Calculated properties

CoPtNi2Ag4 (I4mm) was studied in PET-OMat-S (machine-learned potential), where its lowest optical phonon at the zone centre (negative if imaginary) equals 84.61 cm⁻¹. Ag2 Cr1 Pd9 (#123) (ferromagnetic (001) sheets with alternating magnetization) was studied in DFT-PBEsol (remark: doubtful: the cell isn't fully relaxed), where its volume equals 14.6 Å³ per atom. I4 Rb1 Tl3 (#65) was studied in DFT-r2SCAN, where its formation energy equals -1.11 eV per atom. Within TPSS, Nb1 Si4 Ti2 V1 (#47) is found to have a density of states within about 0.2 eV of the Fermi level of 0.554 states/eV per atom. Cd2 Pb3 S8 Sn3 (#25) (uniaxial [100] strain of +1.5%, laterally clamped) was studied in r2SCAN0, where its calculated band gap equals 0.95 eV. ordered Ge$_{3}$Sn$_{0.5}$Si$_{1.5}$C$_{3}$ (#6) (under biaxial strain of -1% in the (001) plane) was studied in DFT-PBEsol, where its volume equals 13.8 Å³ per atom. Within HSE03, Y4SnBiS2 (P2/m) is found to have a density of states within about 0.2 eV of the Fermi level of 0.329 states/eV per atom. Cl5 La3 O4 Ti1 (#62) (under biaxial strain of -3% in the (100) plane) was studied in DFT-HSE06, where its longest distance from La to its first shell of neighbours equals 2.270 Å and its strain normal to the (100) plane equals 3.448 %. Hf1 Mg1 O5 Ti1 (#36) (under biaxial strain of +0.8% in the (001) plane) was studied in DFT-r2SCAN, where its lattice constant a equals 3.893 Å, its lattice constant b equals 10.08 Å, its lattice constant c equals 10.09 Å, its density equals 5.552 g/cm³, its mean distance to the nearest neighbour equals 1.950 Å and its shortest distance from Hf to its first shell of neighbours equals 1.980 Å. Ag2 Se2 Si1 Te2 Zn1 (#5) (under uniaxial strain of +1% in the [100] direction) was studied in DFT-HSE06, where its calculated smallest direct gap equals 1.211 eV. Within MACE-MPA-0 (machine-learned potential), Fe8 Mn1 Pd1 Pt2 (#38) (+2.25% [001]/[010] shear strain) (remark: not the ground state) is found to have an energy relative to the unstrained cell of 0.324 meV/atom and a shear stress of 0.363 GPa. Within DFT-PBEsol, Pb3 S5 Zn2 (#139) (remark: without LO-TO splitting) is found to have a highest zone-center phonon of 362 cm⁻¹. Within PET-OMat-S (machine-learned potential), ordered Cs$_{0.5}$Rb$_{0.5}$NaCdO$_{2}$ (#5) (+2.4% equibiaxial strain in (001), other strain components zero) is found to have an energy relative to the unstrained cell of 6.541 meV/atom and a mean in-plane stress, positive in tension of 2.090 GPa. Within rVV10, C$_{6}$H$_{16}$O$_{14}$ (#2) is found to have a lattice constant a of 6.135 Å, a lattice constant b of 6.936 Å, a lattice constant c of 7.297 Å, a density of 1.955 g/cm³, a mean distance to the nearest neighbour of 1.063 Å and a shortest distance from H to its first shell of neighbours of 0.984 Å. C2 Ca1 Co1 Os1 (#119) was studied in DFT-PBEsol (remark: without LO-TO splitting), where its highest zone-center phonon equals 591 cm⁻¹. Hf1 N2 S2 Y2 (#139) was studied in DFT-r2SCAN (remark: doubtful: it includes the strain energy of another functional's geometry), where its formation energy equals -2.07 eV per atom. 3R-WS2 (R3m) (+1.5% uniaxial strain along [1-100]) was studied in HSE06+D3, where its lattice constant a equals 3.177 Å, its lattice constant c equals 18.85 Å, its density equals 7.562 g/cm³, its mean distance to the nearest neighbour equals 2.391 Å, its shortest distance from S to its first shell of neighbours equals 2.391 Å and its longest distance from S to its first shell of neighbours equals 2.404 Å. As measured, unstrained WS2 (3R, R3m) has a = 3.16, c = 18.45 Å and a density of 7.73 g/cm³. Ti8C2N3 (C2/m) (at 6 GPa) was studied in DFT-HSE06, where its calculated band gap equals 0.00 eV. Within PET-OMAD-S (machine-learned potential), Pb3HgSe4 (P4/mmm) (remark: without LO-TO splitting) is found to have a highest zone-center phonon of 151 cm⁻¹. titania (#194) (under 2 GPa pressure) was studied in Buckingham (force field), where its volume equals 24.9 Å³ per atom. In experiments on TiO2 (P42/mnm) at ambient pressure, the volume is 10.38 Å³/atom (diffraction). Within DFT-PBEsol, Fe2 Sb3 (#167) is found to have a lowest optical phonon at the zone centre (negative if imaginary) of 79.23 cm⁻¹. Mn1 Ni2 Ta1 (#123) was studied in DFT-PBEsol, where its density equals 12.09 g/cm³, its mean distance to the nearest neighbour equals 2.545 Å, its lattice constant a equals 3.600 Å, its lattice constant c equals 3.745 Å and its mean distance from the Mn site to its 12 nearest neighbours equals 2.580 Å. Within DFT-r2SCAN, In1 Pt2 Sb1 Ti2 (#122) (under biaxial strain of +1.2% in the (001) plane) is found to have a hole mass (harmonic mean over directions) of 0.785 m_e, an energy relative to the unstrained cell of 3.404 meV/atom and a mean in-plane stress, positive in tension of 2.376 GPa. Within MACE-MPA-0 (machine-learned potential), Sr2NbO4 (I4/mmm) is found to have a lowest optical phonon at the zone centre (negative if imaginary) of 62.21 cm⁻¹. Within DFT-PBEsol, ordered Ba$_{0.5}$Ca$_{0.5}$AgAs (#164) (under uniaxial strain of -0.75% in the [11-20] direction) is found to have an energy relative to the unstrained cell of 0.445 meV/atom and a uniaxial stress, positive in tension of -0.758 GPa. MgNdNi2P2 (P-3m1) was studied in HSE12s, where its volume equals 15.7 Å³ per atom. Within DD-RSH-CAM, NaBrF2 (R-3m) (-3.6% biaxial strain in the (0001) plane, other dimensions held) is found to have a calculated smallest direct gap of 5.690 eV and a median energy of the optical transitions of 14.52 eV. Within DFT-r2SCAN, Hf3Mn2Pd (P4/mmm) (+1% biaxial strain in the (110) plane) (remark: doubtful) is found to have an energy relative to the unstrained cell of 2.805 meV/atom. Within DFT-PBEsol, Ge2 La1 Ni1 Sn1 (#107) is found to have a density of 7.646 g/cm³, a mean distance to the nearest neighbour of 2.567 Å, a lattice constant a of 4.515 Å, a lattice constant c of 9.835 Å and a mean distance from the La site to its 17 nearest neighbours of 3.384 Å. Within DFT-PBEsol, Sr2CuO2Cl2 (I4/mmm) (+3% uniaxial strain along [110]) is found to have a calculated band gap of 0.00 eV. In the lab, unstrained Sr2CuO2Cl2 (I4/mmm) shows an optical gap of 2.0 eV (roughly, at the peak of the charge-transfer exciton, at an unstated temperature, from the optical absorption spectrum). Within DFT-r2SCAN, Mo3 O8 Sr2 (#12) is found to have a density of 5.671 g/cm³, a mean distance to the nearest neighbour of 2.076 Å, a lattice constant a of 12.24 Å, a lattice constant b of 5.850 Å, a lattice constant c of 4.995 Å and a β of the conventional cell of 104.6 °. ScTiPbN (P-3m1) (P-3m1 order with 17% unlike pairs) was studied in DFT (LDA), where its density of states within about 0.4 eV of the Fermi level equals 0.528 states/eV per atom.